| compound | space group | case | functional | remark | result | observed |
|---|---|---|---|---|---|---|
| orthorhombic Au8NbTa | Cmmm, no. 65 | - | r2SCAN+SOC | - | energy of formation -0.09 eV/atom | - |
| tetragonal FrInO2 | I-42d, no. 122 | - | HSE06 | - | theoretical smallest direct gap 3.140 eV | - |
| monoclinic H4La4S2SeTe | C2/m, no. 12 | (001) in-plane biaxial strain of +1.6% | PBEsol | - | lowest optical phonon at the zone centre (negative if imaginary) 80.52 cm⁻¹; mean electronic relative permittivity 8.452; long-wavelength refractive index (mean over directions) 2.907 | - |
| orthorhombic BaMg2O3 | Immm, no. 71 | - | r2SCAN+D3(BJ) | - | volume 13.1 Å³/atom | - |
| monoclinic Ge4SSeTe2 | Pm, no. 6 | - | LDA | - | hole mass (harmonic mean over directions) 0.358 m_e | - |
| monoclinic Cu3Se2Tl | C2/m, no. 12 | - | PBEsol | - | volume 18.8 Å³/atom | - |
| tetragonal Br4ClCs2ITi | I4mm, no. 107 | - | PBEsol | - | volume 34.4 Å³/atom | - |
| rhombohedral BaLaTe2 | R-3m, no. 166 | (0001) in-plane biaxial strain of -1% | vdW-DF-cx | - | volume 36.6 Å³/atom | - |
| SrCa2As2 | P-3m1 | - | PBEsol | - | elastic Debye temperature 264.2 K | - |
| α-ZrSi | Pnma | - | r2SCAN | - | energy of formation -0.99 eV/atom | formation enthalpy = -35.3 kcal/mol (B27, 298 K) |
| normal spinel magnesium aluminate | - | +2% strain along the [110] axis, no transverse cell relaxation | HSE06 | - | theoretical smallest direct gap 6.898 eV | - |
| Li3VTe4 | P-43m | - | HSE06 | - | theoretical smallest direct gap 2.078 eV | - |
| tetragonal Br5HfIRb2 | I4mm, no. 107 | - | HSE06 | - | theoretical band gap 3.79 eV | - |
| tetragonal Pd2PtSc3 | P4/mmm, no. 123 | - | PBEsol | - | bulk modulus 132 GPa | - |
| orthorhombic K2LiNaSe4Zn2 | C222, no. 21 | - | r2SCAN | - | energy of formation -1.15 eV/atom | - |
| tetragonal Bi2OPb4 | I4/mmm, no. 139 | - | MACE-MPA-0 (machine-learned potential) | - | lowest optical phonon at the zone centre (negative if imaginary) -141.4 cm⁻¹ | - |
| rhombohedral Ba2Rh2Zn | R-3m, no. 166 | ε_biax = -2.4% in the (0001) plane, all other strains zero | r2SCAN | - | theoretical band gap 0.00 eV | - |
| Cd4Se3Te | Cmmm | - | LDA | - | volume 23.1 Å³/atom | - |
| hexagonal Se3TeW2 | P-6m2, no. 187 | - | SCAN+rVV10 | - | hole mass (harmonic mean over directions) 0.579 m_e | - |
| tetragonal AlMoW4 | P4/mmm, no. 123 | - | PBEsol | - | elastic constant C33 309.3 GPa; elastic constant C44 78.89 GPa; Drude plasma energy (mean over directions) 3.877 eV; Drude plasma energy (in the basal plane) 4.297 eV; Drude plasma energy (along c) 2.858 eV; resistivity times mean free path, ρλ (mean over directions) 11.82 10⁻¹⁶ Ω m² | - |
| M-yttrium tantalate | - | - | PBEsol | without LO-TO splitting | top optical phonon 805 cm-1 | highest zone-centre phonon = 825 cm⁻¹ (powder, Raman at room temperature) |
| cubic AlH6NaSr | F-43m, no. 216 | - | PET-MAD-S 1.6 (machine-learned potential) | - | longitudinal speed of sound in a polycrystal 5.333 km/s; transverse speed of sound in a polycrystal 3.405 km/s; elastic Debye temperature 496.4 K | - |
| MnCd3O4 | Pmmm | - | HSE06 | not the ground state | largest spin moment on one atom 4.499 μB | - |
| monoclinic Br4CsIn2Na | P2/m, no. 10 | - | EV93 | - | mean electronic relative permittivity 3.486; long-wavelength refractive index (mean over directions) 1.867 | - |